First-principles data

tetragonal TaV3O4(PO4)4 in P4, temperature: 300; r2SCAN+U; largest principal value of the r2SCAN+U BTE lattice thermal conductivity tensor at 300 K: 7.63 W/mK; average lattice thermal conductivity of the isotopically pure crystal at 300 K (BTE, r2SCAN+U): 6.21 W/mK; 4-phonon to total scattering rate ratio τ_4ph⁻¹/τ_tot⁻¹ for heat-carrying modes (phonon BTE, r2SCAN+U, 300 K): 6.9 %; phonon mean free path at 50% cumulative lattice thermal conductivity at 300 K (BTE, r2SCAN+U): 50.4 nm; BTE-calculated LTC along the a axis at 300 K using r2SCAN+U: 7.63 W/mK; r2SCAN+U phonon thermal conductivity in the b direction at 300 K from the Boltzmann transport equation: 7.63 W/mK
monoclinic NaAgCu2O4 in C2/m, temperature: 300; r2SCAN+U; largest principal value of the r2SCAN+U BTE lattice thermal conductivity tensor at 300 K: 27.04 W/mK; average lattice thermal conductivity of the isotopically pure crystal at 300 K (BTE, r2SCAN+U): 10.89 W/mK; 4-phonon to total scattering rate ratio τ_4ph⁻¹/τ_tot⁻¹ for heat-carrying modes (phonon BTE, r2SCAN+U, 300 K): 15.8 %; phonon mean free path at 50% cumulative lattice thermal conductivity at 300 K (BTE, r2SCAN+U): 14.9 nm; BTE-calculated LTC along the a axis at 300 K using r2SCAN+U: 2.30 W/mK; r2SCAN+U phonon thermal conductivity in the b direction at 300 K from the Boltzmann transport equation: 27.04 W/mK
rhombohedral Sr6Ni5O15 in R32, temperature: 300; r2SCAN+U (remark: without scattering by spins); largest principal value of the r2SCAN+U BTE lattice thermal conductivity tensor at 300 K: 3.09 W/mK; average lattice thermal conductivity of the isotopically pure crystal at 300 K (BTE, r2SCAN+U): 2.40 W/mK; BTE-calculated LTC along the a axis at 300 K using r2SCAN+U: 2.05 W/mK; r2SCAN+U phonon thermal conductivity in the b direction at 300 K from the Boltzmann transport equation: 2.05 W/mK; lattice thermal conductivity along the c axis at 300 K (BTE, r2SCAN+U): 3.09 W/mK
monoclinic Cu2Zn3(AsO4)3 in C2/c, temperature: 300; r2SCAN+U (remark: without scattering by spins); largest principal value of the r2SCAN+U BTE lattice thermal conductivity tensor at 300 K: 2.93 W/mK; average lattice thermal conductivity of the isotopically pure crystal at 300 K (BTE, r2SCAN+U): 2.23 W/mK; BTE-calculated LTC along the a axis at 300 K using r2SCAN+U: 2.83 W/mK; r2SCAN+U phonon thermal conductivity in the b direction at 300 K from the Boltzmann transport equation: 1.72 W/mK; lattice thermal conductivity along the c axis at 300 K (BTE, r2SCAN+U): 2.01 W/mK
DyMoO3 in Pnma, temperature: 300; r2SCAN+U (remark: without scattering by spins); largest principal value of the r2SCAN+U BTE lattice thermal conductivity tensor at 300 K: 1.91 W/mK; average lattice thermal conductivity of the isotopically pure crystal at 300 K (BTE, r2SCAN+U): 1.75 W/mK; BTE-calculated LTC along the a axis at 300 K using r2SCAN+U: 1.45 W/mK; r2SCAN+U phonon thermal conductivity in the b direction at 300 K from the Boltzmann transport equation: 1.84 W/mK; lattice thermal conductivity along the c axis at 300 K (BTE, r2SCAN+U): 1.91 W/mK
orthorhombic CuPtO2 in Pmna, temperature: 300; r2SCAN+U (remark: without scattering by spins); largest principal value of the r2SCAN+U BTE lattice thermal conductivity tensor at 300 K: 57.97 W/mK; average lattice thermal conductivity of the isotopically pure crystal at 300 K (BTE, r2SCAN+U): 52.67 W/mK; BTE-calculated LTC along the a axis at 300 K using r2SCAN+U: 57.97 W/mK; r2SCAN+U phonon thermal conductivity in the b direction at 300 K from the Boltzmann transport equation: 41.61 W/mK; lattice thermal conductivity along the c axis at 300 K (BTE, r2SCAN+U): 55.08 W/mK
tetragonal ordered Hf0.25Ti0.75O2 in P-4m2, temperature: 300; r2SCAN+U; largest principal value of the r2SCAN+U BTE lattice thermal conductivity tensor at 300 K: 5.56 W/mK; average lattice thermal conductivity of the isotopically pure crystal at 300 K (BTE, r2SCAN+U): 4.25 W/mK; 4-phonon to total scattering rate ratio τ_4ph⁻¹/τ_tot⁻¹ for heat-carrying modes (phonon BTE, r2SCAN+U, 300 K): 18.0 %; phonon mean free path at 50% cumulative lattice thermal conductivity at 300 K (BTE, r2SCAN+U): 3.9 nm; BTE-calculated LTC along the a axis at 300 K using r2SCAN+U: 5.56 W/mK; r2SCAN+U phonon thermal conductivity in the b direction at 300 K from the Boltzmann transport equation: 5.56 W/mK
CsCuO in I4/mmm, temperature: 300; r2SCAN+U; largest principal value of the r2SCAN+U BTE lattice thermal conductivity tensor at 300 K: 1.32 W/mK; average lattice thermal conductivity of the isotopically pure crystal at 300 K (BTE, r2SCAN+U): 1.24 W/mK; 4-phonon to total scattering rate ratio τ_4ph⁻¹/τ_tot⁻¹ for heat-carrying modes (phonon BTE, r2SCAN+U, 300 K): 13.2 %; phonon mean free path at 50% cumulative lattice thermal conductivity at 300 K (BTE, r2SCAN+U): 13.3 nm; BTE-calculated LTC along the a axis at 300 K using r2SCAN+U: 1.20 W/mK; r2SCAN+U phonon thermal conductivity in the b direction at 300 K from the Boltzmann transport equation: 1.20 W/mK
Ni5O8 in R-3m, temperature: 300; r2SCAN+U (remark: without scattering by spins); largest principal value of the r2SCAN+U BTE lattice thermal conductivity tensor at 300 K: 38.60 W/mK; average lattice thermal conductivity of the isotopically pure crystal at 300 K (BTE, r2SCAN+U): 31.08 W/mK; BTE-calculated LTC along the a axis at 300 K using r2SCAN+U: 38.60 W/mK; r2SCAN+U phonon thermal conductivity in the b direction at 300 K from the Boltzmann transport equation: 38.60 W/mK; lattice thermal conductivity along the c axis at 300 K (BTE, r2SCAN+U): 12.68 W/mK
2H-YCuO2, temperature: 300; r2SCAN+U; largest principal value of the r2SCAN+U BTE lattice thermal conductivity tensor at 300 K: 29.84 W/mK; average lattice thermal conductivity of the isotopically pure crystal at 300 K (BTE, r2SCAN+U): 23.80 W/mK; 4-phonon to total scattering rate ratio τ_4ph⁻¹/τ_tot⁻¹ for heat-carrying modes (phonon BTE, r2SCAN+U, 300 K): 9.4 %; phonon mean free path at 50% cumulative lattice thermal conductivity at 300 K (BTE, r2SCAN+U): 180.8 nm; BTE-calculated LTC along the a axis at 300 K using r2SCAN+U: 20.14 W/mK; r2SCAN+U phonon thermal conductivity in the b direction at 300 K from the Boltzmann transport equation: 20.14 W/mK
monoclinic Cu2NiGeO4 in P2/m, temperature: 300; r2SCAN+U (remark: without scattering by spins); largest principal value of the r2SCAN+U BTE lattice thermal conductivity tensor at 300 K: 40.09 W/mK; average lattice thermal conductivity of the isotopically pure crystal at 300 K (BTE, r2SCAN+U): 26.27 W/mK; BTE-calculated LTC along the a axis at 300 K using r2SCAN+U: 16.87 W/mK; r2SCAN+U phonon thermal conductivity in the b direction at 300 K from the Boltzmann transport equation: 19.80 W/mK; lattice thermal conductivity along the c axis at 300 K (BTE, r2SCAN+U): 37.73 W/mK
NiO in Fm-3m, temperature: 300; r2SCAN+U (remark: without scattering by spins); largest principal value of the r2SCAN+U BTE lattice thermal conductivity tensor at 300 K: 41.89 W/mK; average lattice thermal conductivity of the isotopically pure crystal at 300 K (BTE, r2SCAN+U): 43.57 W/mK; BTE-calculated LTC along the a axis at 300 K using r2SCAN+U: 41.89 W/mK; r2SCAN+U phonon thermal conductivity in the b direction at 300 K from the Boltzmann transport equation: 41.89 W/mK; lattice thermal conductivity along the c axis at 300 K (BTE, r2SCAN+U): 41.89 W/mK; vs measured: thermal conductivity 45 W/(m K) (298 K), thermal conductivity 30 W/(m K) (300 K)
rhombohedral NiGeO3 in R-3, temperature: 300; r2SCAN+U+rVV10 (remark: without scattering by spins); largest principal value of the r2SCAN+U BTE lattice thermal conductivity tensor at 300 K: 20.63 W/mK; average lattice thermal conductivity of the isotopically pure crystal at 300 K (BTE, r2SCAN+U): 20.31 W/mK; BTE-calculated LTC along the a axis at 300 K using r2SCAN+U: 20.63 W/mK; r2SCAN+U phonon thermal conductivity in the b direction at 300 K from the Boltzmann transport equation: 20.63 W/mK; lattice thermal conductivity along the c axis at 300 K (BTE, r2SCAN+U): 18.16 W/mK
hexagonal LuCuO2 in P63/mmc, temperature: 300; r2SCAN+U; largest principal value of the r2SCAN+U BTE lattice thermal conductivity tensor at 300 K: 23.91 W/mK; average lattice thermal conductivity of the isotopically pure crystal at 300 K (BTE, r2SCAN+U): 21.99 W/mK; 4-phonon to total scattering rate ratio τ_4ph⁻¹/τ_tot⁻¹ for heat-carrying modes (phonon BTE, r2SCAN+U, 300 K): 9.8 %; phonon mean free path at 50% cumulative lattice thermal conductivity at 300 K (BTE, r2SCAN+U): 175.7 nm; BTE-calculated LTC along the a axis at 300 K using r2SCAN+U: 20.60 W/mK; r2SCAN+U phonon thermal conductivity in the b direction at 300 K from the Boltzmann transport equation: 20.60 W/mK
PbCu2O2 in C2/c, temperature: 300; r2SCAN+U; largest principal value of the r2SCAN+U BTE lattice thermal conductivity tensor at 300 K: 3.47 W/mK; average lattice thermal conductivity of the isotopically pure crystal at 300 K (BTE, r2SCAN+U): 2.85 W/mK; 4-phonon to total scattering rate ratio τ_4ph⁻¹/τ_tot⁻¹ for heat-carrying modes (phonon BTE, r2SCAN+U, 300 K): 20.6 %; phonon mean free path at 50% cumulative lattice thermal conductivity at 300 K (BTE, r2SCAN+U): 18.6 nm; BTE-calculated LTC along the a axis at 300 K using r2SCAN+U: 3.35 W/mK; r2SCAN+U phonon thermal conductivity in the b direction at 300 K from the Boltzmann transport equation: 2.48 W/mK
rhombohedral NiPtO3 in R-3, temperature: 300; r2SCAN+U (remark: without scattering by spins); largest principal value of the r2SCAN+U BTE lattice thermal conductivity tensor at 300 K: 30.01 W/mK; average lattice thermal conductivity of the isotopically pure crystal at 300 K (BTE, r2SCAN+U): 26.61 W/mK; BTE-calculated LTC along the a axis at 300 K using r2SCAN+U: 30.01 W/mK; r2SCAN+U phonon thermal conductivity in the b direction at 300 K from the Boltzmann transport equation: 30.01 W/mK; lattice thermal conductivity along the c axis at 300 K (BTE, r2SCAN+U): 18.76 W/mK
monoclinic Pt2VO6 in C2/m, temperature: 300, grain: 50; r2SCAN+U (remark: without scattering by spins); largest principal value of the r2SCAN+U BTE lattice thermal conductivity tensor at 300 K: 11.07 W/mK; average lattice thermal conductivity of the isotopically pure crystal at 300 K (BTE, r2SCAN+U): 8.38 W/mK; BTE-calculated LTC along the a axis at 300 K using r2SCAN+U: 9.20 W/mK; r2SCAN+U phonon thermal conductivity in the b direction at 300 K from the Boltzmann transport equation: 11.07 W/mK; lattice thermal conductivity along the c axis at 300 K (BTE, r2SCAN+U): 4.83 W/mK
monoclinic Cu2MgTiO4 in P2/m, temperature: 300; r2SCAN+U; largest principal value of the r2SCAN+U BTE lattice thermal conductivity tensor at 300 K: 13.34 W/mK; average lattice thermal conductivity of the isotopically pure crystal at 300 K (BTE, r2SCAN+U): 9.17 W/mK; 4-phonon to total scattering rate ratio τ_4ph⁻¹/τ_tot⁻¹ for heat-carrying modes (phonon BTE, r2SCAN+U, 300 K): 27.4 %; phonon mean free path at 50% cumulative lattice thermal conductivity at 300 K (BTE, r2SCAN+U): 17.9 nm; BTE-calculated LTC along the a axis at 300 K using r2SCAN+U: 5.69 W/mK; r2SCAN+U phonon thermal conductivity in the b direction at 300 K from the Boltzmann transport equation: 8.13 W/mK
monoclinic LiVO2 in C2/m, temperature: 300; r2SCAN+U (remark: without scattering by spins); largest principal value of the r2SCAN+U BTE lattice thermal conductivity tensor at 300 K: 11.78 W/mK; average lattice thermal conductivity of the isotopically pure crystal at 300 K (BTE, r2SCAN+U): 9.74 W/mK; BTE-calculated LTC along the a axis at 300 K using r2SCAN+U: 11.71 W/mK; r2SCAN+U phonon thermal conductivity in the b direction at 300 K from the Boltzmann transport equation: 11.78 W/mK; lattice thermal conductivity along the c axis at 300 K (BTE, r2SCAN+U): 6.24 W/mK
hexagonal LaTiRuO6 in P6322, temperature: 300; r2SCAN+U (remark: without scattering by spins); largest principal value of the r2SCAN+U BTE lattice thermal conductivity tensor at 300 K: 5.82 W/mK; average lattice thermal conductivity of the isotopically pure crystal at 300 K (BTE, r2SCAN+U): 5.77 W/mK; BTE-calculated LTC along the a axis at 300 K using r2SCAN+U: 5.82 W/mK; r2SCAN+U phonon thermal conductivity in the b direction at 300 K from the Boltzmann transport equation: 5.82 W/mK; lattice thermal conductivity along the c axis at 300 K (BTE, r2SCAN+U): 5.59 W/mK
monoclinic Ag3NiCoMnO6 in C2, temperature: 300; r2SCAN+U (remark: without scattering by spins); largest principal value of the r2SCAN+U BTE lattice thermal conductivity tensor at 300 K: 32.57 W/mK; average lattice thermal conductivity of the isotopically pure crystal at 300 K (BTE, r2SCAN+U): 27.67 W/mK; BTE-calculated LTC along the a axis at 300 K using r2SCAN+U: 25.28 W/mK; r2SCAN+U phonon thermal conductivity in the b direction at 300 K from the Boltzmann transport equation: 23.45 W/mK; lattice thermal conductivity along the c axis at 300 K (BTE, r2SCAN+U): 31.89 W/mK
delafossite cuprous chromite, temperature: 300; r2SCAN+U (remark: without scattering by spins); largest principal value of the r2SCAN+U BTE lattice thermal conductivity tensor at 300 K: 75.44 W/mK; average lattice thermal conductivity of the isotopically pure crystal at 300 K (BTE, r2SCAN+U): 69.11 W/mK; BTE-calculated LTC along the a axis at 300 K using r2SCAN+U: 62.76 W/mK; r2SCAN+U phonon thermal conductivity in the b direction at 300 K from the Boltzmann transport equation: 62.76 W/mK; lattice thermal conductivity along the c axis at 300 K (BTE, r2SCAN+U): 75.44 W/mK; vs measured: thermal conductivity 5.5 W/(m K) (polycrystal, 300 K)
Ni5O7 in C2/m, temperature: 300; r2SCAN+U (remark: without scattering by spins); largest principal value of the r2SCAN+U BTE lattice thermal conductivity tensor at 300 K: 29.99 W/mK; average lattice thermal conductivity of the isotopically pure crystal at 300 K (BTE, r2SCAN+U): 18.50 W/mK; BTE-calculated LTC along the a axis at 300 K using r2SCAN+U: 12.93 W/mK; r2SCAN+U phonon thermal conductivity in the b direction at 300 K from the Boltzmann transport equation: 29.99 W/mK; lattice thermal conductivity along the c axis at 300 K (BTE, r2SCAN+U): 10.01 W/mK
monoclinic W3Si2O12 in C2/c, temperature: 300; r2SCAN+U (remark: without scattering by spins); largest principal value of the r2SCAN+U BTE lattice thermal conductivity tensor at 300 K: 1.63 W/mK; average lattice thermal conductivity of the isotopically pure crystal at 300 K (BTE, r2SCAN+U): 1.39 W/mK; BTE-calculated LTC along the a axis at 300 K using r2SCAN+U: 1.62 W/mK; r2SCAN+U phonon thermal conductivity in the b direction at 300 K from the Boltzmann transport equation: 1.35 W/mK; lattice thermal conductivity along the c axis at 300 K (BTE, r2SCAN+U): 1.41 W/mK